Formula  Space group  observed  Functional  Volume [Å3/atom]
Nb2Be2O7  C2/c  -  HSE06  10.0
WO3  I-42d  WO3 (P21/c): volume = 13.24 Å³/atom (diffraction)  r2SCAN+U  16.9
Ag2GaBTe4  I-4  -  r2SCAN  27.5
Pd7Ru9As48  R-3  -  r2SCAN  19.5
BaSnTe2  R-3m  -  r2SCAN  38.4
Rh4InY3O12  R3  -  r2SCAN  11.8
AgCsSiTe3  P222_1  -  r2SCAN+rVV10  37.0
Al2MgSiP4  Pmc2_1  -  r2SCAN  20.7
MgZr4N6  C2/c  -  r2SCAN  12.9
NaLaSn2P4Se6S6  P1  -  r2SCAN  25.0
HfRbON  Pbca  -  r2SCAN  20.2
TiAlCs2O3N  R3  -  r2SCAN  18.3
CoNi3MgO8  P-1  -  r2SCAN+U  10.1
TeO2  P3221  TeO2 (P41212): volume = 14.66 Å³/atom (diffraction)  r2SCAN  15.8
TiScS3  R-3  -  r2SCAN  20.2
Ni2FeMnB4  Pmm2  -  r2SCAN  8.1
alumina (Al2O3)  P-3m1  Al2O3 (R-3c): volume = 8.47 Å³/atom (diffraction)  r2SCAN  10.1
Ni4SiB  P-6  -  r2SCAN  9.7
Be3La2SiB4O14  P1  -  r2SCAN  9.0
MgPd2Sn  Fm-3m  -  r2SCAN  16.7
PdK2C2  P-3m1  -  r2SCAN  23.8
ZnSbAsO4  Pbam  -  r2SCAN+rVV10  14.2
Sc3CN  P3m1  -  r2SCAN  15.1
Ti3Mg2O8  P4_332  -  PBE0  11.4